{"formula": "ZnPb3Te4", "sg": "R3m", "xc": "SevenNet-0 (machine-learned potential)", "remark": "doubtful: it relaxed to a cell whose proportions differ from the given one's by over 8%; without LO-TO splitting", "highest zone-center phonon [cm⁻¹]": 146}
{"formula": "Ni8Ga", "sg": "I4/mmm", "xc": "DFT (PBEsol)", "remark": "without LO-TO splitting", "highest zone-center phonon [cm⁻¹]": 276}
{"formula": "Cd2Sn2P3Sb", "sg": "C2", "case": "+1.5% biaxial strain in the (010) plane", "xc": "PET-OMat-S (machine-learned potential)", "remark": "without LO-TO splitting", "highest zone-center phonon [cm⁻¹]": 300}
{"formula": "Bi2In2STe5", "sg": "R3m", "xc": "r2SCAN+rVV10", "remark": "without LO-TO splitting", "highest zone-center phonon [cm⁻¹]": 213}
{"formula": "ZrHfNiSi3", "sg": "Amm2", "xc": "DFT (PBEsol)", "remark": "without LO-TO splitting", "highest zone-center phonon [cm⁻¹]": 377}
{"formula": "In3AlAs2Bi2", "sg": "P3m1", "xc": "hybrid DFT (HSE06)", "remark": "without LO-TO splitting", "highest zone-center phonon [cm⁻¹]": 333}
{"formula": "RbN3", "sg": "I4/mcm", "case": "on the lattice of CsN3", "xc": "DFT (PBEsol)", "remark": "without LO-TO splitting", "highest zone-center phonon [cm⁻¹]": 2072, "expt.": "unstrained RbN3 (I4/mcm): highest zone-centre phonon 2008 cm⁻¹ (infrared)"}
{"formula": "Ti4IrAg", "sg": "P4/mmm", "case": "at 2 GPa", "xc": "DFT (r2SCAN)", "remark": "without LO-TO splitting", "highest zone-center phonon [cm⁻¹]": 352}
{"formula": "Hf3S", "sg": "R-3c", "case": "on the lattice of Ti3S", "xc": "hybrid DFT (HSE06)", "remark": "without LO-TO splitting", "highest zone-center phonon [cm⁻¹]": 573}
{"formula": "rock-salt ScN", "sg": "Fm-3m", "case": "+3% biaxial strain in the (110) plane", "xc": "hybrid DFT (HSE06)", "remark": "without LO-TO splitting", "highest zone-center phonon [cm⁻¹]": 284, "expt.": "ScN (Fm-3m): highest zone-centre phonon 340.7 cm⁻¹ (film, spectroscopic ellipsometry)"}
{"formula": "TaNbSi2C4", "sg": "P3m1", "case": "-1.5% biaxial strain in the (10-10) plane", "xc": "PET-OMat-S (machine-learned potential)", "remark": "without LO-TO splitting", "highest zone-center phonon [cm⁻¹]": 744}
{"formula": "rhombohedral perovskite KNbO3", "case": "+0.5% biaxial strain in the (10-10) plane", "xc": "DFT (r2SCAN)", "remark": "without LO-TO splitting", "highest zone-center phonon [cm⁻¹]": 599, "expt.": "unstrained KNbO3 (R3m): highest zone-centre phonon 600 cm⁻¹ (A1(TO) frequency)"}
{"formula": "FeRu3Ga12", "sg": "Amm2", "case": "+1.2% biaxial strain in the (001) plane", "xc": "DFT (r2SCAN)", "remark": "without LO-TO splitting", "highest zone-center phonon [cm⁻¹]": 333}
{"formula": "TaP", "sg": "I41md", "case": "+0.8% biaxial strain in the (001) plane", "xc": "DFT (PBEsol)", "remark": "without LO-TO splitting", "highest zone-center phonon [cm⁻¹]": 406, "expt.": "unstrained TaP (non-centrosymmetric body-centred tetragonal (NbAs type), I41md): highest zone-centre phonon 410.9 cm⁻¹ (single crystal, 300 K, polarized micro-Raman)"}
{"formula": "Sc2ZnIn", "sg": "Fm-3m", "xc": "DFT (PBEsol)", "remark": "without LO-TO splitting", "highest zone-center phonon [cm⁻¹]": 218}
{"formula": "RbKCd2As2", "sg": "P-3m1", "xc": "PET-OMAD-S (machine-learned potential)", "remark": "without LO-TO splitting", "highest zone-center phonon [cm⁻¹]": 195}
{"formula": "YGe2", "sg": "I4/mmm", "xc": "DFT (PBEsol)", "remark": "without LO-TO splitting", "highest zone-center phonon [cm⁻¹]": 280}
{"formula": "B2PAs", "sg": "P-4m2", "xc": "GFN1-xTB (tight binding)", "remark": "without LO-TO splitting", "highest zone-center phonon [cm⁻¹]": 743}
{"formula": "Hf2TiMnAl3", "sg": "P6mm", "case": "-2% uniaxial strain along [11-20]", "xc": "DFT (PBEsol)", "remark": "without LO-TO splitting", "highest zone-center phonon [cm⁻¹]": 524}
{"formula": "Li2PdO3", "sg": "C2/m", "xc": "DFT (r2SCAN)", "remark": "without LO-TO splitting", "highest zone-center phonon [cm⁻¹]": 588}
{"formula": "CsAg5Bi2", "sg": "P3m1", "xc": "DFT (r2SCAN)", "remark": "without LO-TO splitting", "highest zone-center phonon [cm⁻¹]": 154}
{"formula": "NaSr2AcTe2Se2", "sg": "P2/m", "case": "+3% uniaxial strain along [010], other dimensions held", "xc": "DFT (r2SCAN)", "remark": "without LO-TO splitting", "highest zone-center phonon [cm⁻¹]": 164}
{"formula": "BaSrAuGe", "sg": "R3m", "xc": "DFT (PBEsol)", "remark": "without LO-TO splitting", "highest zone-center phonon [cm⁻¹]": 169}
{"formula": "HfV3P2", "sg": "I4mm", "xc": "DFT (PBEsol)", "remark": "without LO-TO splitting", "highest zone-center phonon [cm⁻¹]": 425}